{"formula": "orthorhombic Al2Ga3AsSb4", "sg": "No. 44", "case": "uniaxially strained by +1.5% along [010]", "xc": "GGA-PBEsol", "remark": "without LO-TO splitting", "maximum zone-center phonon frequency (no LO-TO splitting) [1/cm]": 335}
{"formula": "rhombohedral MgCaSe2", "sg": "No. 166", "xc": "WC", "hole conductivity effective mass (directional harmonic mean) [m0]": 0.387}
{"formula": "NiAl3", "sg": "Pmmm", "observed": "NiAl3 (Pnma): band gap = 0 eV (metallic, no gap)", "xc": "BEEF-vdW", "theoretical energy gap [eV]": 0.00}
{"formula": "hexagonal Ti3Zr3Ge2As", "sg": "No. 189", "case": "(0001) plane strained biaxially by +2%", "xc": "r²SCAN", "remark": "doubtful", "elastic strain energy [meV/atom]": 9.399}
{"formula": "tetragonal GaZn2AuLa", "sg": "No. 119", "xc": "PBEsol+SOC", "DOS near EF (about ±0.2 eV) [states/eV per atom]": 0.692}
{"formula": "cubic CoFeTiSi", "sg": "No. 216", "case": "(001) plane strained biaxially by +1.5%", "xc": "MACE-MPA-0 (machine-learned potential)", "elastic strain energy [meV/atom]": 6.313, "mean in-plane stress σ∥ (positive = tensile) [GPa]": 5.777}
{"formula": "orthorhombic Ag2POF5", "sg": "No. 44", "xc": "GGA-PBEsol", "softest optical mode frequency at q = 0 (negative if unstable) [1/cm]": -32.88, "relative permittivity εr (electronic contribution, averaged over directions)": 2.423, "mean long-wavelength refractive index": 1.556}
{"formula": "rhombohedral ordered Mg0.5Zn0.5S", "sg": "No. 166", "xc": "DFT-LDA", "theoretical minimum direct energy gap [eV]": 2.182}
{"formula": "Ga5P3Sb2", "sg": "I-4m2", "xc": "PET-OMat-S (machine-learned potential)", "GH [GPa]": 36.07, "polycrystalline Young's modulus (Hill) [GPa]": 89.97, "C11 [GPa]": 113.6, "C12 [GPa]": 23.29, "C13 [GPa]": 42.32, "C33 [GPa]": 90.48}
{"formula": "rhombohedral Ga5N4As", "sg": "No. 160", "xc": "PET-MAD-S 1.6 (machine-learned potential)", "bulk elastic modulus [GPa]": 146}
{"formula": "monoclinic tungsten diphosphide", "sg": "No. 12", "observed": "volume = 14.60 Å³/atom (diffraction)", "xc": "GGA-PBEsol", "V/N [A^3/atom]": 14.4}
{"formula": "tetragonal Au2RhSc", "sg": "No. 123", "xc": "optB88-vdW", "remark": "without LO-TO splitting", "maximum zone-center phonon frequency (no LO-TO splitting) [1/cm]": 214}
{"formula": "orthorhombic Au4Ca4AsP3", "sg": "No. 44", "xc": "r²SCAN", "V/N [A^3/atom]": 21.2}
{"formula": "tetragonal Al2SiTe", "sg": "No. 122", "xc": "PET-OMat-S (machine-learned potential)", "remark": "without LO-TO splitting", "maximum zone-center phonon frequency (no LO-TO splitting) [1/cm]": 458}
{"formula": "hexagonal InScSe2", "sg": "No. 194", "case": "(0001) plane strained biaxially by +2%", "xc": "HSE", "εzz (z normal to the (0001) plane) [%]": -1.121}
{"formula": "orthorhombic ordered HgSe0.75S0.25", "sg": "No. 38", "case": "at 2 GPa", "xc": "Stillinger-Weber (force field)", "remark": "without LO-TO splitting", "maximum zone-center phonon frequency (no LO-TO splitting) [1/cm]": 355}